Calculated properties

DD-r²SCANH gives a mercury substitutional on zinc (4-fold site) in CrZnSF5 (#1) (1 in 4) a computed widest gap in the density of states around EF of 3.829 eV, a computed HOMO-LUMO gap of 3.829 eV, a total spin magnetic moment of the cell of 12 μ_B and a maximum local spin moment of 2.599 μ_B.

Experiment gives undoped CsPbCO3F (P-6m2) a band gap of 4.15 eV. vdW-DF3-opt2 predicts that Sn substituting for Pb in CsPbCO3F (P-6m2) (1 in 6) (remark: doubtful: the cell's symmetry or starting geometry may have kept it from a lower structure) has a computed widest gap in the density of states around EF of 3.023 eV and a computed HOMO-LUMO gap of 3.023 eV.

TASK gives In3Al2P4Sb (#8) a computed widest gap in the density of states around EF of 1.514 eV and a computed HOMO-LUMO gap of 1.514 eV.

HSE06 predicts that a neutral arsenic vacancy (next to 4 Al) in GaAl3PAs3 (#25) (32-atom cell) has a computed widest gap in the density of states around EF of 1.147 eV, a computed HOMO-LUMO gap of 0.000 eV, a total spin magnetic moment of the cell of 1 μ_B and a maximum local spin moment of 0.082 μ_B.

r2SCAN gives a neutral boron-on-arsenic antisite (site 2 of 6) in GaBAs2 (#156) (48-atom cell) a computed widest gap in the density of states around EF of 0.511 eV and a computed HOMO-LUMO gap of 0.000 eV.

In the lab, undoped TiO2 (phase not stated) shows a band gap of 3.03 eV (0 K). HSE06 predicts that an yttrium substitutional on titanium in ramsdellite-type TiO2 (1 in 8) has a computed widest gap in the density of states around EF of 2.568 eV, a computed HOMO-LUMO gap of 2.568 eV, a total spin magnetic moment of the cell of 1 μ_B and a maximum local spin moment of 0.786 μ_B.

In experiments on undoped CuGaS2 (chalcopyrite, I-42d), the band gap is 2.38 eV (298 K). HSE06 gives a tin substitutional on copper in chalcopyrite CuGaS2 (1 in 8) a computed widest gap in the density of states around EF of 1.247 eV and a computed HOMO-LUMO gap of 0.000 eV.

HSE06 predicts that Rb3SbF6 (R3) has a computed widest gap in the density of states around EF of 5.671 eV and a computed HOMO-LUMO gap of 5.671 eV.

r2SCAN predicts that a neutral phosphorus vacancy in Ba2AlSiP (#2) (30-atom cell) has a computed widest gap in the density of states around EF of 0.263 eV and a computed HOMO-LUMO gap of 0.000 eV.

LDA gives a sheet of VPO5 a computed widest gap in the density of states around EF of 1.606 eV and a computed HOMO-LUMO gap of 1.606 eV.

PBEsol gives a selenium substitutional on arsenic in Rb5AgAs2 (rubidium silver arsenide) (#166) (1 in 8) a computed widest gap in the density of states around EF of 0.331 eV and a computed HOMO-LUMO gap of 0.000 eV.

In experiments on undoped SiC (8H, P63mc), the band gap is 2.86 eV (indirect, exciton gap). HSE06 predicts that O substituting for C (site 3 of 4) in 8H-SiC (P63mc) (12.5% O) has a computed widest gap in the density of states around EF of 0.704 eV and a computed HOMO-LUMO gap of 0.469 eV.